Simulation summary

ordered AlP₀.₇₅As₀.₂₅ (space group #38), under biaxial strain of -1.2% in the (001) plane by DFT (LDA) → mean atomic volume 20 Å³/atom
W₂Mo₂Se₇Te (space group #6) by PBE+D3(BJ) → mean atomic volume 20 Å³/atom
SnGe₂Se₃ (space group #12), under an applied pressure of 6 GPa by PET-OMat-S (machine-learned potential) → mean atomic volume 22 Å³/atom
K2CuF4 (space group I4/mmm) by SevenNet-0 (machine-learned potential) (remark: not the ground state) → mean atomic volume 16 Å³/atom [experiment: volume = 15.64 Å³/atom (diffraction)]
AlScO₃ (space group #62) by SevenNet-0 (machine-learned potential) → mean atomic volume 11 Å³/atom [experiment: volume = 9.30 Å³/atom (diffraction)]
GeSi₂ (space group #12), +3.6% [100] uniaxial strain by TPSS → mean atomic volume 22 Å³/atom
gallium selenide (space group #225) by PBE+D4 → mean atomic volume 20 Å³/atom [experiment: GaSe (P63/mmc): volume = 24.13 Å³/atom (diffraction)]
carbon (space group #166) by DFT (LDA) → mean atomic volume 9 Å³/atom [experiment: C (Fd-3m): volume = 5.67 Å³/atom (323 K, diffraction)]
Ta2W (space group Fmmm) by DFT-PBEsol → mean atomic volume 17 Å³/atom
Y₂Au₂MgSn (space group #156) by DFT (r2SCAN) → mean atomic volume 24 Å³/atom
WMoCuAl₅ (space group #123) by EAM (force field) → mean atomic volume 16 Å³/atom
Ba₂SrHf₃O₉ (space group #65), under an applied pressure of 20 GPa by WC → mean atomic volume 13 Å³/atom